First-principles data

hybrid DFT (HSE06) predicts that chalcopyrite silver gallium selenide in No. 122 (at the r2SCAN geometry) (remark: on the structure from r²SCAN) has an optical permittivity ε_opt of 6.94. As measured, it has an electronic permittivity of 6.8 (chalcopyrite).
DFT (PBEsol) gives La2Ti2O7 in P21 an optical permittivity ε_opt of 5.73.
DFT (PBE) predicts that BiMg2VO6 in Pnma has an optical permittivity ε_opt of 3.97.
RPBE gives double perovskite barium zinc tungstate an optical permittivity ε_opt of 4.86.
HSE06+D3 gives Gd211 (BaGd2CuO5) in No. 62 an optical permittivity ε_opt of 4.35.
BLYP predicts that perovskite terbium manganite has an optical permittivity ε_opt of 7.29. Experiment gives TbMnO3 (Pnma) an electronic permittivity of 5.07 (orthorhombic distorted perovskite, single crystal, along a, infrared reflectivity).
DFT (r2SCAN) gives sodium ditungstate (Na2W2O7) in No. 64 (r2SCAN-D4 optimized structure) an optical permittivity ε_opt of 3.12.
HSE06+D3 gives indium phosphide (InP) an optical permittivity ε_opt of 8.87. Experiment gives it an electronic permittivity of 9.61 (cubic).